DFT results

tetragonal CuBiPbO<sub>2</sub>S in P4/nmm, No. 129 / rev-vdW-DF2 / volume 17.7 Å^3/atom
tetragonal V<sub>4</sub>Ag<sub>2</sub>SrO<sub>12</sub> in P4/nbm, No. 125 / r²SCAN / volume 14.5 Å^3/atom
HfTa2C2 in P63mc / r²SCAN / mass density 14.06 g/cm³ / decomposition energy ΔE<sub>d</sub> (compound minus competing phases) 63 meV atom⁻¹ / cohesive energy 8.29 eV/atom / DOS at E<sub>F</sub> 0.27 per eV per atom
rhombohedral AgLaO<sub>2</sub> in R-3m, No. 166 / HSE06 / calculated minimum direct energy gap 4.29 eV / mass density 5.96 g/cm³
(010) alpha-tetraselenium tetranitride surface / r2SCAN+rVV10 / specific surface energy 0.21 J m-2
CoNi2OsRh2Pt3 in I4mm / r²SCAN / B<sub>0</sub> 256 GPa
orthorhombic Ru<sub>2</sub>Ho<sub>5</sub>Te<sub>2</sub> in Cmce, No. 64 / r2SCAN+rVV10 / mass density 9.39 g/cm³ / decomposition energy ΔE<sub>d</sub> (compound minus competing phases) 14 meV atom⁻¹ / DOS at E<sub>F</sub> 0.38 per eV per atom
rhombohedral Sc<sub>9</sub>Tl<sub>7</sub>O<sub>24</sub> in R-3, No. 148 / r²SCAN / total magnetic moment per atom 0.00 Bohr magnetons per atom
orthorhombic ZnCo<sub>2</sub>B<sub>2</sub> in Pmmn, No. 59 / r²SCAN / formation enthalpy -0.17 eV/atom
trigonal In<sub>19</sub>P<sub>14</sub>Te<sub>7</sub> in P31m, No. 157 / r2SCAN+rVV10 / formation enthalpy -0.32 eV/atom
monoclinic V<sub>4</sub>TaS<sub>8</sub> in Cm, No. 8 / r²SCAN / calculated VBM–CBM gap 0.00 eV
Na2HfO3 in C2/m / r2SCAN+rVV10 / formation enthalpy -2.89 eV/atom
orthorhombic PtCo in Pmma, No. 51 / r²SCAN / formation enthalpy -0.13 eV/atom [expt.: PtCo (P4/mmm): formation enthalpy -25 kJ/mol, or -0.13 eV/atom (thermochemical compilation)]
triclinic AlZn<sub>2</sub>Cd<sub>2</sub>LiS<sub>6</sub> in P1, No. 1 / r2SCAN+rVV10 / total magnetic moment per atom 0.00 Bohr magnetons per atom
Nd2O3 in P-3m1 / HSE06 (remark: 4f levels left out) / calculated minimum direct energy gap 5.67 eV [expt.: Nd2O3 (C-form, Ia-3): optical gap 4.0 eV (film, 298 K, UV absorption edge)]
kappa-phase Mo<sub>4</sub>Hf<sub>9</sub>Ge, O<sub>i</sub> defect / r²SCAN / E<sub>bind</sub> (single O interstitial) 5.78 eV / relaxation volume Ω<sub>rel</sub> of an interstitial oxygen atom 0.5 Å3 / change in the cell's net magnetic moment due to a single oxygen interstitial 0.00 Bohr magnetons
FePtP6 in C2/m, interstitial He / BEEF-vdW / change in the cell's net magnetic moment due to a single helium interstitial 0.00 Bohr magnetons
monoclinic ordered In<sub>16</sub>AsTe<sub>7.5</sub>S<sub>15.5</sub> in Cm, No. 8, spin-unpolarized / HSEsol / calculated VBM–CBM gap 1.48 eV
perovskite cadmium hafnate / r²SCAN / total magnetic moment per atom 0.00 Bohr magnetons per atom
monoclinic Mg<sub>5</sub>In<sub>4</sub>Ga<sub>2</sub>O<sub>24</sub>P<sub>4</sub> in C2/m, No. 12 / r2SCAN+rVV10 / volume 10.8 Å^3/atom
ScCoSi in P-62m / r²SCAN / mass density 4.93 g/cm³ / decomposition energy ΔE<sub>d</sub> (compound minus competing phases) 87 meV atom⁻¹ / cohesive energy 5.17 eV/atom / DOS at E<sub>F</sub> 0.30 per eV per atom
monoclinic AlBe<sub>2</sub>CuS<sub>4</sub> in Pc, No. 7 / r²SCAN / B<sub>0</sub> 93 GPa
Hf3GaSi2 in Cmcm, (010) surface / r²SCAN / specific surface energy 1.77 J m-2
monoclinic LiAs<sub>3</sub>O<sub>8</sub> in P2<sub>1</sub>/c, No. 14 / r2SCAN+rVV10 / B<sub>0</sub> 181 GPa